compound & space group & case & method & remark & result & observed \\
\hline
Co$_4$PtPd$_2$Ni$_3$ & P4mm & - & AM05 & - & net spin moment 0.99 μB per atom & - \\
CsMg2Cd2As3 & P4mm & - & r2SCAN meta-GGA & - & polycrystalline longitudinal sound velocity 3.391 km/s; polycrystalline transverse sound velocity 1.966 km/s; Debye temperature from elastic wave velocities 215.2 K & - \\
Ti$_2$SnN & P6$_3$/mmc & under biaxial strain of -2% in the (0001) plane & r2SCAN meta-GGA & - & density of states within about 0.2 eV of the Fermi energy 0.633 states/eV per atom; strain energy 1.517 meV/atom; mean biaxial stress (tension positive) -1.950 GPa & - \\
CuNb$_{13}$O$_{33}$ & C2/m & (100) in-plane biaxial strain of +4.5%, no out-of-plane cell relaxation & DFT (PBEsol) & - & computed minimum direct band gap 1.182 eV & - \\
CoPtSe4 & P1 & - & HSE06 hybrid DFT & - & computed band gap E$_g$ 0.00 eV & - \\
Ti$_5$ZnGa$_2$ & I4/mmm & - & SevenNet-0 (machine-learned potential) & - & mean atomic volume 16.1 Å3/atom & - \\
YNi$_2$Ge$_2$ & P4/nmm & using the YPt$_2$Ge$_2$ cell parameters & HSE06 hybrid DFT & - & computed band gap E$_g$ 0.00 eV & - \\
HfS$_3$ & Cmcm & under biaxial strain of -1% in the (010) plane & rev-vdW-DF2 & - & strain energy 2.174 meV/atom; mean biaxial stress (tension positive) -1.586 GPa & - \\
Ba$_2$Lu$_2$O$_5$ & Ima2 & (100) in-plane biaxial strain of +1.5%, no out-of-plane cell relaxation & r2SCAN meta-GGA & - & avg. NN distance r$_{NN}$ 2.273 Å; minimum first-shell distance around Ba 2.680 Å; longest Ba bond length in the first coordination shell 3.006 Å & - \\
stibivanite-2M (Sb$_2$VO$_5$) & - & magnetic moments reversed on every other (001) plane & HSEsol & - & computed minimum direct band gap 3.429 eV; max. atomic spin moment m$_s$ 1.026 Bohr magnetons & - \\
A15 Ta & - & - & OFR2 & - & density of states within about 0.2 eV of the Fermi energy 0.936 states/eV per atom & - \\
AuAg4 & I4/mmm & - & HSE12s & - & computed band gap E$_g$ 0.00 eV & - \\
Rh & R$\bar{3}$m & at a pressure of 1.5 GPa & DFT (PBEsol) & - & density of states within about 0.2 eV of the Fermi energy 1.474 states/eV per atom; average electron speed at the Fermi level 4.132 10⁵ m/s & - \\
LaNi$_4$Al$_3$ & R$\bar{3}$m & - & vdW-DF-C09 & doubtful: it includes the strain energy of another functional's geometry & heat of formation -0.53 eV/atom & - \\
Li4SiGeS6 & Cm & - & DFT (PBEsol) & - & mean atomic volume 19.4 Å3/atom & - \\
V$_4$MoGe$_3$ & I4/mcm & - & r2SCAN meta-GGA & - & heat of formation -0.34 eV/atom & - \\
Pb$_4$SnS$_3$Se$_2$ & I4/mmm & at a pressure of 1 GPa & DFT (PBEsol) & - & mean atomic volume 25.9 Å3/atom & - \\
PbMg$_4$S$_3$Se$_2$ & I4mm & - & r2SCAN meta-GGA & - & hole effective mass m$_h$* harmonically averaged over directions 0.984 m₀ & - \\
ordered Mg$_{0.5}$Zn$_{0.5}$O & C2/m & at a pressure of 4 GPa & r2SCAN meta-GGA & - & computed band gap E$_g$ 2.92 eV & Mg0.5Zn0.5O (alloy): band gap = 4.5 eV (film, metastable solid solution) \\
Ga$_5$NPAs$_3$ & Cm & - & HSE06 hybrid DFT & - & lattice parameter a 12.66 Å; lattice parameter b 3.829 Å; lattice constant c 9.347 Å; ρ 5.241 g/cm3; avg. NN distance r$_{NN}$ 2.236 Å; β angle of the conventional unit cell 120.1 deg & - \\
Ca8Co & Fm-3m & - & DFT-LDA & - & VRH shear modulus G 11.70 GPa; VRH Young's modulus 29.95 GPa; C11 30.22 GPa; C12 18.85 GPa; C44 18.90 GPa; Poisson's ratio from the Hill-averaged bulk and shear moduli 0.280 & - \\
FeNi$_2$Sb & Fm$\bar{3}$m & - & DFT (PBEsol) & not the ground state & max. atomic spin moment m$_s$ 2.746 Bohr magnetons & - \\
Cr$_2$Ni$_2$AgAu$_3$ & Fmmm & using the Cr$_2$Pd$_2$AgAu$_3$ cell parameters & HSE06 hybrid DFT & - & net spin moment 1.42 μB per atom & - \\
KInS$_2$ & Pna2$_1$ & under biaxial strain of +1% in the (100) plane & PET-OMAD-S+D3(BJ) (machine-learned potential) & - & mean atomic volume 26.1 Å3/atom & unstrained KInS2 (C2/c): volume = 27.91 Å³/atom (diffraction) \\